r²SCAN predicts that tetragonal GaB₂N₂P [I4̄m2] has a lowest optical phonon at the zone centre (negative if imaginary) of 193.5 cm⁻¹.
BEEF-vdW gives KAu2SbSe4 [I-42m] (on the lattice of KAg2SbSe4) a density of states within about 0.2 eV of the Fermi level of 0.274 states/eV per atom.
HSE06 gives Bi4As2Se3O [Cm] a calculated band gap of 0.7 eV.
PBEsol predicts that tetragonal CdHg₂Te₃ [I4̄m2] has a lowest optical phonon at the zone centre (negative if imaginary) of 22.19 cm⁻¹.
HSE06 gives rhombohedral In₃AlN₄ [R3̄m] a calculated smallest direct gap of 1.914 eV.
HSE06+D3 gives monoclinic InSe [C2/m] (under biaxial strain of +1.5% in the (100) plane) a lowest optical phonon at the zone centre (negative if imaginary) of 67.81 cm⁻¹.
rVV10 gives monoclinic CoAsO₄ [C2/m] (remark: without LO-TO splitting) a highest zone-center phonon frequency of 628 cm-1.
PBEsol predicts that monoclinic Sn₂GeSiO₈ [C2/m] has a lowest optical phonon at the zone centre (negative if imaginary) of 121.0 cm⁻¹, a mean electronic relative permittivity of 4.408 and a long-wavelength refractive index (mean over directions) of 2.099.
HSE06 gives tetragonal Ni₃FeAl₄ [P4/mmm] a volume of 12 Å³/atom.
PBEsol gives monoclinic Mg₂CdHgZn₂Te₆ [P2] (under biaxial strain of -1.2% in the (001) plane) a volume of 28 Å³/atom.
r²SCAN+rVV10 predicts that FeB [Cmcm] (+2.4% biaxial strain in the (001) plane) has a volume of 8 Å³/atom. As measured, unstrained FeB (Pnma) has a volume of 8.23 Å³/atom (300 K, diffraction).
HSE06 gives tetragonal Pt₂SSe [P4̄m2] (-1% [110] uniaxial strain) a volume of 20 Å³/atom.
MEAM (force field) predicts that cubic FeNi₇ [Fm3̄m] has a volume of 11 Å³/atom.
r²SCAN gives orthorhombic CsBrF₂ [Pnnm] (under biaxial strain of +0.5% in the (010) plane) a lattice constant a of 5.901 Å, a lattice constant b of 7.669 Å, a lattice constant c of 4.943 Å, a density of 3.724 g/cm³, a mean distance to the nearest neighbour of 2.248 Å and a shortest distance from F to its first shell of neighbours of 1.973 Å.
PET-OMAD-S (machine-learned potential) gives rhombohedral ReB₂ [R3̄m] a volume of 9 Å³/atom. Measurements on ReB2 (P63/mmc) find a volume of 9.08 Å³/atom (diffraction).
r²SCAN predicts that Ca2LaTaO6 [R-3] (at 5 GPa) (remark: without LO-TO splitting) has a highest zone-center phonon frequency of 792 cm-1.
r²SCAN+SOC gives rhombohedral SrCaPt₃Zn [R3m] ([11̄00] axis strained by +1.5%, remaining dimensions unchanged) a calculated band gap of 0.0 eV.
PBEsol gives ScVO4 [P2/c] (-2.4% uniaxial strain along [010]) an energy relative to the unstrained cell of 2.496 meV/atom and a uniaxial stress, positive in tension of -3.428 GPa.
N12 gives Ag2ZnSnS4 [Pc] (+0.75% biaxial strain in the (001) plane) a volume of 23 Å³/atom.
HSE06 predicts that LaPtGe2As [I4mm] has a bulk modulus of 104 GPa.
PBEsol predicts that trigonal Ge₃SeTe₂ [P3m1] has a mean electron effective mass of 0.30 m_e.
LDA predicts that tetragonal BaMgAsBr [P4/nmm] (under biaxial strain of +2% in the (110) plane) has a lowest optical phonon at the zone centre (negative if imaginary) of 39.30 cm⁻¹.
PBEsol predicts that orthorhombic Y₂PtSi [Amm2] (remark: without LO-TO splitting) has a highest zone-center phonon frequency of 283 cm-1.
r²SCAN gives tetragonal Mg₄SiGeO₈ [I4̄] a volume of 12 Å³/atom.